Calculations on inverse spinel Ga2MgO4 [Imma, No. 74] with HSE yield a computed band gap of 4.53 eV.

With HSE, we obtain for NiCu2SiO5 [C2/m, No. 12] (remark: without scattering by spins) a lattice thermal conductivity along a at 300 K by the Boltzmann equation in HSE06 of 5.27 W/(m K), a lattice thermal conductivity along b at 300 K by the Boltzmann equation in HSE06 of 4.29 W/(m K), a lattice thermal conductivity along c at 300 K by the Boltzmann equation in HSE06 of 7.07 W/(m K), a mean lattice thermal conductivity with one isotope of each element at 300 K by the Boltzmann equation in HSE06 of 4.96 W/(m K) and a lattice thermal conductivity in its best direction at 300 K by the Boltzmann equation in HSE06 of 7.42 W/(m K).

With r2SCAN+rVV10, we obtain for Sn4CaTe5 [R-3m, No. 166] (temperature: 300) a lattice thermal conductivity in its best direction at 300 K by the Boltzmann equation in r2SCAN of 1.14 W/(m K), a mean lattice thermal conductivity with one isotope of each element at 300 K by the Boltzmann equation in r2SCAN of 1.09 W/(m K), a share of the heat-carrying phonons' scattering that is by four-phonon collisions at 300 K by the Boltzmann equation in r2SCAN of 24.4 %, a free path beyond which half of the heat is carried at 300 K by the Boltzmann equation in r2SCAN of 3.7 nm, a lattice thermal conductivity along a at 300 K by the Boltzmann equation in r2SCAN of 1.14 W/(m K) and a lattice thermal conductivity along b at 300 K by the Boltzmann equation in r2SCAN of 1.14 W/(m K).

Calculations on Fe12Nd2P7 [P-6, No. 174] with r2SCAN+DMFT at 600 K with a fixed double counting yield a resistivity's change with a tenth of the assumed scattering rate of 16 % and a paramagnet's electronic thermal conductivity at 600 K by DMFT of 5.7 W/(m K).

With r2SCAN+rVV10, we obtain for Ba3Al2Ge3 [Cmcm] a shear modulus of 24 GPa and a Young's modulus of 59 GPa.

Calculations on Cr3K2Te6 [C2/m, No. 12] with r2SCAN+rVV10 yield a density of 4.95 g/cm³, an energy above competing phases of 4 meV/atom, a cohesive energy of 3.25 eV/atom and a states at Fermi level of 0.18 per eV per atom.

Calculations on Re2Sc [Fd-3m, No. 227] with the Boltzmann equation for a metal (r2SCAN, scaled by Ziman's formula, with PBEsol's spin-orbit correction) yield a phonon-limited resistivity at 77 K by Ziman's formula in r2SCAN, with any correction for spin-orbit coupling of 2.53 μΩ cm.

Calculations on Bi2OS2 [P4/nmm] with AMSET without the carriers' screening of phonons (r2SCAN's bands fitted to HSE06's, with spin-orbit coupling) yield a mobility of electrons at 600 K by AMSET of 59 cm²/(V s), a peak power factor with electrons at 600 K by AMSET of 17.2 μW/(cm K²), a Seebeck coefficient with 10¹⁹ electrons per cm³ at 600 K by AMSET of -327 μV/K, a peak figure of merit with electrons at 600 K for an assumed lattice of 0.72, a mobility of electrons at 600 K by AMSET along the second-best axis of 89 cm²/(V s) and a rate at which polar phonons scatter electrons in the pure crystal at 600 K of 136.6 per ps.

With HSE, we obtain for InYTe2 [R-3m, No. 166] a volume of 34.2 Å³ per atom.

With r2SCAN, of the electrons alone, at long wavelengths, we obtain for defect chalcopyrite CdGa2S4 [I-4] a birefringence of 0.005 and a refractive index of 2.316. In experiments on CdGa2S4 (I-4), the refractive index is 2.3 (in the basal plane).

Calculations on SnZrSe4 [Imm2, No. 44] with HSE06, with r2SCAN's spin-orbit correction yield a computed band gap in the photodiode of 0.82 eV.

With PBEsol against the same mixture relaxed again, we obtain for HfZr5N6 [C2/m] (compare: mixture) an energy in PBEsol above the mixture of its competing phases of 11 meV per atom.

Calculations on TiMoB2 [Amm2] with isotropic Eliashberg theory in r2SCAN yield a superconducting temperature by isotropic Eliashberg theory in r2SCAN, with any correction for spin-orbit coupling of 0.0 K.

With r²SCAN, we obtain for PbBe2SiP4 [I-4, No. 82] a volume of 18.7 Å³ per atom.

With r²SCAN, we obtain for the (111) surface of Sr2OsTaO6 [C2/m] a surface energy of 1.35 J/m².

With HSE06, on the structure from r2SCAN+rVV10, we obtain for CdSiAsP [Cc, No. 9] an electronic permittivity in HSE06 of 9.72.